formula; symmetry; system; theory; volume [Å^3/atom]; experiment
Ba₂SrNP; #123; -; GGA-PBEsol; 28; -
La₂InGa₃Al₄; #38; +1.6% uniaxial strain along [001]; HSE06 hybrid DFT; 21; -
CdInAsS; #160; -; AM05; 27; -
Ti₂Rh₄SiGe; #65; -; OFR2; 14; -
NbSnS4; P2/m; -; r2SCAN+D3(BJ); 22; -
HgAsAlSeTe₃; #1; -; rev-vdW-DF2; 32; -
NaLiSn₂F₆; #146; -; PET-MAD-S 1.6 (machine-learned potential); 15; -
AgCuIn₂S₄; #82; -; r2SCAN+D4; 23; -
Mg₂LaHgP₃; #194; +2.4% uniaxial strain along [11-20]; HSE06 hybrid DFT; 24; -
L12 Pt₃Cd; -; -; AM05; 16; -
Cd₂HfSnO₆; #146; -; r2SCAN meta-GGA; 13; -
NiPt3Co4; C222; -; r2SCAN+rVV10; 13; -
Ba₂Zn; #12; -; PET-MAD-S 1.6 (machine-learned potential); 43; -
rock salt CsF; #225; +1.5% biaxial strain in the (001) plane; PET-MAD-S 1.6 (machine-learned potential); 28; unstrained CsF (Fm-3m): volume = 27.11 Å³/atom (diffraction)
Mg₃BN₃; #123; +2% uniaxial strain along [001]; GGA-PBEsol; 11; unstrained Mg3BN3 (P63/mmc): volume = 12.46 Å³/atom (diffraction)
AgGaGeSe₄; #82; +1.2% uniaxial strain along [100]; PET-OMat-S (machine-learned potential); 27; -
GaIn₃P₃Sb; #8; -; GGA-PBEsol; 26; -
MoTaV2Ge2; P4mm; -; SG4; 15; -
Ge₄SSeTe₂; #160; -0.5% biaxial strain in the (0001) plane; PET-OMat-S (machine-learned potential); 25; -
SrMg₂As₂; #164; +1.5% uniaxial strain along [0001]; GGA-PBEsol; 25; -
WMoPt₄; #123; +0.8% uniaxial strain along [001]; optB88-vdW; 16; -
Ta₅VSn₆; #12; -; GGA-PBEsol; 22; -
RuCoNiAl3; P4mm; -2% biaxial strain in the (001) plane; DFT-LDA; 12; -
InSbO₃; #160; at 1.5 GPa; GGA-PBEsol; 15; -
VAu4; C2/m; -; HSE06 hybrid DFT; 17; -
Ag₂In; #227; -; HISS; 20; -
AlHfTaO₆; #102; -; r2SCAN meta-GGA; 11; -
In₂SnBi₂; #12; -1% biaxial strain in the (100) plane; GGA-PBEsol; 28; -
Zn₂SnO₄; #121; -; HSE06 hybrid DFT; 15; -
InGa₂AlSb₄; #25; -; SCAN; 30; -
La₄Se₃O₄; #38; -0.8% biaxial strain in the (010) plane; r2SCAN meta-GGA; 21; unstrained La4Se3O4 (Amm2): volume = 21.19 Å³/atom (diffraction)
Cu₂Ga₂SeSTe₂; #5; -; DFT-LDA; 23; -